First-principles data

## β-cristobalite-type germanium(IV) oxide in I-42d, No. 122
r2SCAN results
theoretical energy band gap: 4.45 eV
expt.: GeO2 (rutile, P42/mnm): band gap 4.68 eV (10 K, optical absorption)

## Sc2Ni3Zn in P6_3/mmc, No. 194
HSE06 results
theoretical energy band gap: 0.00 eV

## Y2GeCl2 in R-3m, No. 166, free-standing 2D crystal, 1 layer
HSE12s results
theoretical energy band gap: 0.49 eV

## FeAuSb4 in P21/c, (010) surface, 12.8 Å film
HSE12 results
theoretical energy band gap: 0.00 eV

## ScAgTe2O8(010) in Cmmm, No. 65, 7.1 Å film
mBEEF results
remark: doubtful: the gap is so narrow that the bands may be crossed or inverted
theoretical energy band gap: 0.10 eV

## ScTiNi(001) in Pnma, No. 62, 14.7 Å film
r2SCAN+rVV10 results
theoretical energy band gap: 0.00 eV

## PbSnSSe in Cm, No. 8
HISS results
theoretical energy band gap: 1.47 eV

## Ca2LaInSe4 in P2/m, No. 10
rVV10 results
theoretical energy band gap: 0.00 eV

## LaY4Al2(11-20) in R-3m, No. 166, 8.0 Å film
HSE06 results
theoretical energy band gap: 0.00 eV

## Au6Ag5In, (001)-oriented film, about 12 Å thick ({110} on the underlying tetragonal axes)
HISS results
theoretical energy band gap: 0.00 eV

## Y6FeSn2(10-10) in P-62m, No. 189, 20.9 Å film
r2SCAN results
theoretical energy band gap: 0.00 eV

## NaAg2Cl3 in I4/mmm, (100) surface, 3.9 Å film
HISS results
theoretical energy band gap: 4.36 eV

## Ca4Sb2N(100) in I4/mmm, No. 139, 7.1 Å film
PBEsol results
theoretical energy band gap: 0.00 eV

## AuSn2Sb in R-3m, (10-10) surface, 6.1 Å film
HSE06 results
theoretical energy band gap: 0.00 eV

## BaSiTe3 in P-1
PBEsol results
theoretical energy band gap: 0.85 eV

## MgZn2Te3(010) in Cc, No. 9, 13.2 Å film
HSE12s results
theoretical energy band gap: 2.83 eV

## Mn2Pd12BiSb in I4/mmm, No. 139
PBEsol results
theoretical energy band gap: 0.00 eV

## BaTeS3(001) in Pnma, No. 62, 11.0 Å film
r2SCAN results
theoretical energy band gap: 2.27 eV

## MgBe2Te3(010) in Cc, No. 9, 12.6 Å film
HSE06 results
theoretical energy band gap: 2.81 eV

## ZrSnO4 in I4_1/a, No. 88
r2SCAN results
theoretical energy band gap: 3.95 eV

## Sc4Rh2AuCu(10-10) in R-3m, No. 166, 4.0 Å film
HSE06 results
theoretical energy band gap: 0.00 eV

## silver indium ditelluride in Pna2_1, No. 33
HSE06 results
theoretical energy band gap: 1.08 eV
expt.: AgInTe2 (chalcopyrite, I-42d): band gap 0.95 eV

## WZ aluminium arsenide
HSE06 results
theoretical energy band gap: 2.39 eV
expt.: AlAs (F-43m): band gap 2.16 eV

## lithium aluminum disulfide in R3m, No. 160
LDA results
theoretical energy band gap: 2.14 eV